We ran r²SCAN on orthorhombic Co<sub>2</sub>C (No. 58) (+2.4% uniaxial deformation along [100]) and found that its mean atomic volume is 8.9 Å^3/atom. Measurements on unstrained Co2C (Pnnm) find a volume of 9.38 Å³/atom (diffraction).
When BaSnF6 (barium tin fluoride) (Fm-3m, cubic) is calculated with PET-MAD-S 1.6 (machine-learned potential), the mean atomic volume is 24.0 Å^3/atom.
When trigonal ordered W<sub>0.25</sub>Mo<sub>0.75</sub>S<sub>1.5</sub>Te<sub>0.5</sub> (No. 156) is calculated with r²SCAN+rVV10, the mean atomic volume is 19.8 Å^3/atom.
We ran HSE on monoclinic Sr<sub>3</sub>CoO<sub>6</sub> (No. 12) and found that its mean atomic volume is 13.9 Å^3/atom.